Compound  Space group  System  experiment  Theory  Remark  Result
2H-NbS2  P63/mmc  -  band gap = 0 eV (a metal, no gap)  rSCAN  -  theoretical bandgap energy 0.00 eV
(100) Fe$_6$AlAsN$_2$ surface  #121  10.4-Å-thick slab  -  GGA-PBE  -  vacuum work function 4.14 eV
(100) Pd$_3$Fe surface  #59  8.9-Å-thick slab  -  GGA-PBE  -  vacuum work function 4.94 eV
NiSiAs  F-43m  (110) surface, 9.9 Å film  -  DFT-LDA  -  E$_{surf}$ 0.85 J m-2
Ba$_3$Pd$_6$P$_3$SbAs$_2$  #8  -  -  LAK  -  DOS near E$_F$ (about ±0.4 eV) 0.324 states/eV per atom
(010) Ta$_2$WMo surface  #71  4.6-Å-thick slab  -  GGA-PBEsol  -  E$_{surf}$ 2.93 J m-2
Ga$_5$P$_2$As$_3$  #8  point defect Al$_{\mathrm{Ga}}$ (site 1 of 5), 1 of 15 replaced  undoped GaAs0.6P0.4 (alloy, F-43m): band gap = 1.91 eV (300 K)  GGA-PBEsol  -  theoretical width of the largest electronic gap close to E$_F$ 0.927 eV; theoretical HOMO-LUMO energy gap ΔE$_{HL}$ 0.927 eV
Ge2SSe  P21/m  -  -  rev-vdW-DF2  -  enthalpy of formation -0.31 eV/atom
cubic Mg$_2$Ge  -  point defect B$_{\mathrm{i}}$[0], cell size N$_{atoms}$ = 24  -  GGA-PBEsol  doubtful  total magnetic moment per cell 0.095 μB; maximum spin magnetic moment on a single atom 0.019 μB
Nb$_5$Te$_4$  #87  -  volume = 21.63 Å³/atom (diffraction)  PET-OMat-S (machine-learned potential)  -  cell volume per atom 22.7 Å^3/atom
alpha-Si$_3$N$_4$  -  point defect B$_{\mathrm{Si}}$ (site 2 of 2), 1 of 12 replaced  -  WC  doubtful  total magnetic moment per cell 0.452 μB; maximum spin magnetic moment on a single atom 0.075 μB
rhombohedral graphite (C)  #166  -  a = 2.46, c = 10.1 Å (graphite, rhombohedral (β), hexagonal axes); C (hexagonal diamond, P63/mmc): density = 3.51 g/cm³ (theoretical density)  rVV10  -  a 2.470 Å; crystallographic density D$_x$ 2.247 g/cm3; mean NN distance 1.426 Å; mean interlayer distance 3.360 Å
CuO  P42/mmc  (101) surface, 10.3 Å film  -  PW91  -  E$_{surf}$ 0.81 J m-2
AlGa2F9  P-3m1  -  -  GGA-PBEsol  doubtful: the cell and its end members may not have kept one structure  alloy formation enthalpy from the Pm$\bar{3}$m parent compounds AlF$_3$ and GaF$_3$ 4.177 meV/atom
γ-ZnCl$_2$  -  freestanding sheet, 2-layer  -  PBE+D3  -  ionisation energy 7.67 eV
Tl2O  R-3m  sheet, 2 layers  -  r²SCAN  -  ionisation energy 4.93 eV
(11$\bar{2}$0) Ga$_2$AlP$_3$ surface  #156  3.9-Å-thick slab  -  HSE06@PBE  -  E$_{vac}$ − E$_{CBM}$ 3.44 eV
TiSiO4  P21  (001) surface, 4.8 Å film  -  RPBE  doubtful: it includes the strain energy of another functional's geometry  E$_{surf}$ 1.16 J m-2
zinc blende InP  -  -  volume = 25.27 Å³/atom (diffraction)  PET-MAD-S 1.6 (machine-learned potential)  -  cell volume per atom 25.7 Å^3/atom
WMoS$_3$Se  #8  freestanding sheet, 3-layer  -  rev-vdW-DF2  doubtful  E$_{vac}$ − E$_{CBM}$ 5.28 eV
ZrSi$_5$N$_8$  #82  point defect V$_{\mathrm{Si}}$[0] (site 1 of 2), cell size N$_{atoms}$ = 28  -  HSE06@PBE  doubtful  theoretical width of the largest electronic gap close to E$_F$ 1.431 eV
(100) HfMoN$_2$ surface  #58  7.5-Å-thick slab  -  GGA-PBEsol  -  vacuum work function 4.19 eV
Sc2In2GaN5  Cm  neutral N interstitial, 30-atom cell  -  r²SCAN  -  total magnetic moment per cell 1 μB; maximum spin magnetic moment on a single atom 0.194 μB
Ge$_2$SbAuTe$_5$  #156  point defect I$_{\mathrm{Te}}$ (next to 6 Ge), 1 of 20 replaced  -  GGA-PBE  -  a 4.255 Å; lattice parameter c 16.46 Å; avg. dopant–NN distance (6 neighbors) 3.162 Å; volumetric strain based on volume per atom 1.943 %
Ta$_3$Nb$_3$C$_2$B$_4$  #164  point defect Cl$_{\mathrm{C}}$, 1 of 6 replaced  -  r²SCAN  doubtful  substitutional energy 0.81 eV
CuAlAsI  #24  -  -  PET-OMAD-S+D3(BJ) (machine-learned potential)  -  bulk modulus B 56 GPa
InGaAl3As5  R3m  (11-20) surface, 4.1 Å film  -  HSE  -  ionisation energy 5.89 eV
ZrTiO$_4$  #26  point defect Ti$_{\mathrm{i}}$[0], cell size N$_{atoms}$ = 24  -  GGA-PBEsol  -  maximum host-atom displacement 0.308 Å
β-MoTe$_2$  -  point defect As$_{\mathrm{Te}}$ (site 2 of 4), 12.5% As doping  -  DFT-LDA  -  DOS near E$_F$ (about ±0.4 eV) 0.398 states/eV per atom
(11$\bar{2}$0) Hg$_2$SeTe surface  #160  11.2-Å-thick slab  -  GGA-PBEsol  -  E$_{vac}$ − E$_{CBM}$ 4.72 eV
Mg3Sc  -  (111) film, about 8 Å thick  -  r²SCAN  -  theoretical bandgap energy 0.00 eV
Sn3SSe2  P-3m1  (10-10) surface, 10.8 Å film  -  GGA-PBEsol  -  mean NN distance 2.755 Å; vertical distance between the film's topmost and bottommost nuclei 9.604 Å; minimum atomic pair distance r$_{min}$ 2.687 Å